Fe2PtPd (P4/mmm, No. 123); EAM (force field); c44: 91.03 GPa; Poisson's ratio (Hill): 0.370; polycrystalline P-wave velocity: 4.504 km s⁻¹; polycrystalline transverse sound velocity: 2.049 km s⁻¹; Debye temperature from elastic constants: 292.5 K
Al5PAs2Sb2 (R3m); PET-MAD-S 1.6 (machine-learned potential); c44: 32.09 GPa; Poisson's ratio (Hill): 0.264; empirical Vickers hardness estimate: 5.242 GPa; polycrystalline P-wave velocity: 5.392 km s⁻¹; polycrystalline transverse sound velocity: 3.054 km s⁻¹; Debye temperature from elastic constants: 346.0 K
NiAu2Zn3 (P4/mmm, No. 123); SevenNet-0 (machine-learned potential); c44: 4.24 GPa; Poisson's ratio (Hill): 0.475; polycrystalline P-wave velocity: 3.272 km s⁻¹; polycrystalline transverse sound velocity: 0.717 km s⁻¹; Debye temperature from elastic constants: 99.19 K
Mg3Sc4Al (P4/mmm, No. 123); MACE-MPA-0 (machine-learned potential); c44: 59.25 GPa; Poisson's ratio (Hill): 0.260; polycrystalline P-wave velocity: 6.169 km s⁻¹; polycrystalline transverse sound velocity: 3.511 km s⁻¹; Debye temperature from elastic constants: 413.6 K
Na3AuI2 (I4/mmm); PET-MAD-S 1.6 (machine-learned potential); c44: 6.53 GPa; Poisson's ratio (Hill): 0.273; polycrystalline P-wave velocity: 2.612 km s⁻¹; polycrystalline transverse sound velocity: 1.459 km s⁻¹; Debye temperature from elastic constants: 153.8 K
SrAuCuSi2 (I-4m2, No. 119); PET-OMAD-S (machine-learned potential); c44: 62.20 GPa; Poisson's ratio (Hill): 0.260; polycrystalline P-wave velocity: 4.643 km s⁻¹; polycrystalline transverse sound velocity: 2.643 km s⁻¹; Debye temperature from elastic constants: 333.1 K
Au3TaS4 (P-43m, No. 215); DFT-LDA; c44: 15.17 GPa; Poisson's ratio (Hill): 0.295; polycrystalline P-wave velocity: 3.119 km s⁻¹; polycrystalline transverse sound velocity: 1.681 km s⁻¹; Debye temperature from elastic constants: 192.0 K
InAl5N4As2 (R3, No. 146); PET-OMAD-S (machine-learned potential); c44: 27.12 GPa; Poisson's ratio (Hill): 0.321; polycrystalline P-wave velocity: 6.320 km s⁻¹; polycrystalline transverse sound velocity: 3.247 km s⁻¹; Debye temperature from elastic constants: 430.6 K
Cs4TlI4Cl (I4); PET-OMat-S (machine-learned potential); c44: 1.93 GPa; maximum phonon frequency at Γ (simulation cell): 100.8 1/cm; mixing energy relative to Cs4TlCl5 and Cs4TlI5 in the I4 structure: 2.032 meV per atom; Poisson's ratio (Hill): 0.305; polycrystalline P-wave velocity: 1.898 km s⁻¹; polycrystalline transverse sound velocity: 1.005 km s⁻¹
LaAgCdP2 (P3m1, No. 156); PET-OMAD-S (machine-learned potential); c44: 23.16 GPa; Poisson's ratio (Hill): 0.319; polycrystalline P-wave velocity: 4.229 km s⁻¹; polycrystalline transverse sound velocity: 2.178 km s⁻¹; Debye temperature from elastic constants: 261.1 K
PbGe8Si3 (P3m1, No. 156); DFT (PBEsol); c44: 33.74 GPa; Poisson's ratio (Hill): 0.249; polycrystalline P-wave velocity: 4.784 km s⁻¹; polycrystalline transverse sound velocity: 2.767 km s⁻¹; Debye temperature from elastic constants: 320.2 K
W4Cu3 (P6/mmm); PET-MAD-S 1.6 (machine-learned potential); c44: 42.03 GPa; Poisson's ratio (Hill): 0.338; polycrystalline P-wave velocity: 4.616 km s⁻¹; polycrystalline transverse sound velocity: 2.282 km s⁻¹; Debye temperature from elastic constants: 316.9 K
MgRh2Al (P4/mmm); MACE-MPA-0 (machine-learned potential); c44: 92.65 GPa; Poisson's ratio (Hill): 0.253; polycrystalline P-wave velocity: 5.902 km s⁻¹; polycrystalline transverse sound velocity: 3.395 km s⁻¹; Debye temperature from elastic constants: 461.5 K
Hf4AuGeC2 (P-6m2, No. 187); DFT (PBEsol); c44: 64.15 GPa; Poisson's ratio (Hill): 0.297; polycrystalline P-wave velocity: 4.564 km s⁻¹; polycrystalline transverse sound velocity: 2.453 km s⁻¹; Debye temperature from elastic constants: 325.2 K
In3AlAsSb3 (R3m, No. 160); DFT (PBEsol); c44: 20.74 GPa; Poisson's ratio (Hill): 0.291; empirical Vickers hardness estimate: 3.499 GPa; polycrystalline P-wave velocity: 3.840 km s⁻¹; polycrystalline transverse sound velocity: 2.084 km s⁻¹; Debye temperature from elastic constants: 219.0 K
Al4AsSb3 (P3m1, No. 156); PET-OMat-S (machine-learned potential); c44: 24.83 GPa; Poisson's ratio (Hill): 0.261; empirical Vickers hardness estimate: 4.416 GPa; polycrystalline P-wave velocity: 4.757 km s⁻¹; polycrystalline transverse sound velocity: 2.707 km s⁻¹; Debye temperature from elastic constants: 293.2 K
Sn2PtSe6 (P-3m1, No. 164); rVV10; c44: 10.62 GPa; Poisson's ratio (Hill): 0.305
La2PdZnAs2O2 (P-4m2, No. 115); MACE-MPA-0 (machine-learned potential); c44: 29.31 GPa; Poisson's ratio (Hill): 0.330; polycrystalline P-wave velocity: 4.248 km s⁻¹; polycrystalline transverse sound velocity: 2.141 km s⁻¹; Debye temperature from elastic constants: 270.5 K
Ag2ZnPbSe4 (I-4, No. 82); SevenNet-0 (machine-learned potential); c44: 10.52 GPa; Poisson's ratio (Hill): 0.425; polycrystalline P-wave velocity: 3.040 km s⁻¹; polycrystalline transverse sound velocity: 1.099 km s⁻¹; Debye temperature from elastic constants: 122.1 K
SrMgIrGa (R3m); MACE-MPA-0 (machine-learned potential); c44: 19.21 GPa; Poisson's ratio (Hill): 0.293; polycrystalline P-wave velocity: 3.295 km s⁻¹; polycrystalline transverse sound velocity: 1.784 km s⁻¹; Debye temperature from elastic constants: 205.7 K
Cs2AsF5 (I4mm, No. 107); PET-MAD-S 1.6 (machine-learned potential); c44: 7.72 GPa; Poisson's ratio (Hill): 0.315; polycrystalline P-wave velocity: 2.626 km s⁻¹; polycrystalline transverse sound velocity: 1.364 km s⁻¹; Debye temperature from elastic constants: 161.6 K
CaZn2As2 (P-3m1, No. 164); PET-OMAD-S (machine-learned potential); c44: 26.88 GPa; Poisson's ratio (Hill): 0.262; polycrystalline P-wave velocity: 4.577 km s⁻¹; polycrystalline transverse sound velocity: 2.600 km s⁻¹; Debye temperature from elastic constants: 315.2 K
chalcopyrite AgTlSe2 (I-42d); PET-OMAD-S (machine-learned potential); c44: 20.89 GPa; Poisson's ratio (Hill): 0.366; polycrystalline P-wave velocity: 3.112 km s⁻¹; polycrystalline transverse sound velocity: 1.431 km s⁻¹; Debye temperature from elastic constants: 157.4 K
HfZrCu2 (P4mm, No. 99); MACE-MPA-0 (machine-learned potential); c44: 62.47 GPa; Poisson's ratio (Hill): 0.323; polycrystalline P-wave velocity: 4.421 km s⁻¹; polycrystalline transverse sound velocity: 2.263 km s⁻¹; Debye temperature from elastic constants: 292.7 K
quartz (silica) (P3221, No. 154), at 4.5 GPa; PET-OMAD-S (machine-learned potential); c44: 55.79 GPa; Poisson's ratio (Hill): 0.204; polycrystalline P-wave velocity: 6.125 km s⁻¹; polycrystalline transverse sound velocity: 3.734 km s⁻¹; Debye temperature from elastic constants: 543.1 K; vs expt.: SiO2 (P3121) at ambient pressure: transverse speed of sound 4.09 km/s (295 K, Voigt-Reuss-Hill average of measured elastic constants); SiO2 (hexagonal, P3121) at ambient pressure: Debye temperature 602 K (from elastic constants, from elastic data); SiO2 (low quartz, P3121) at ambient pressure: Poisson's ratio 0.084 (296 K); SiO2 (quartz, P3121) at ambient pressure: longitudinal speed of sound 5970 m/s (mean over crystal orientations); SiO2 (quartz, trigonal, P3121) at ambient pressure: C44 57.9 GPa (single crystal)
Hg2Zn3Se2Te3 (R3m, No. 160); DFT (PBEsol); c44: 16.27 GPa; Poisson's ratio (Hill): 0.335; polycrystalline P-wave velocity: 3.335 km s⁻¹; polycrystalline transverse sound velocity: 1.663 km s⁻¹; Debye temperature from elastic constants: 182.6 K
TiPd4 (I4/m, No. 87); EAM (force field); c44: 55.50 GPa; Poisson's ratio (Hill): 0.391; polycrystalline P-wave velocity: 4.426 km s⁻¹; polycrystalline transverse sound velocity: 1.875 km s⁻¹; Debye temperature from elastic constants: 253.0 K
Al2CO (R-3m); PET-OMat-S (machine-learned potential); c44: 100.8 GPa; Poisson's ratio (Hill): 0.235; polycrystalline P-wave velocity: 10.06 km s⁻¹; polycrystalline transverse sound velocity: 5.925 km s⁻¹; Debye temperature from elastic constants: 902.9 K
Mo4Cu (I4/m, No. 87); DFT (PBEsol); c44: 100.5 GPa; Drude plasma energy ħω_p averaged over directions: 4.821 eV; in-plane Drude plasma frequency: 4.478 eV; Drude plasma energy ħω_p along the c axis: 5.441 eV; direction-averaged ρλ: 8.925 10⁻¹⁶ Ω m²; ab-plane ρ × λ: 10.14 10⁻¹⁶ Ω m²
PbSiS4 (I-4, No. 82); PET-OMat-S (machine-learned potential); c44: 11.67 GPa; Poisson's ratio (Hill): 0.242; polycrystalline P-wave velocity: 2.512 km s⁻¹; polycrystalline transverse sound velocity: 1.466 km s⁻¹; Debye temperature from elastic constants: 157.9 K
Ga3Al3P2Bi4 (P3m1, No. 156); DFT (PBEsol); c44: 19.92 GPa; Poisson's ratio (Hill): 0.306; polycrystalline P-wave velocity: 3.653 km s⁻¹; polycrystalline transverse sound velocity: 1.931 km s⁻¹; Debye temperature from elastic constants: 212.6 K
Ga5PAs2Sb2 (R3m, No. 160); PET-OMAD-S (machine-learned potential); c44: 30.13 GPa; Poisson's ratio (Hill): 0.258; empirical Vickers hardness estimate: 4.980 GPa; polycrystalline P-wave velocity: 4.380 km s⁻¹; polycrystalline transverse sound velocity: 2.503 km s⁻¹; Debye temperature from elastic constants: 285.6 K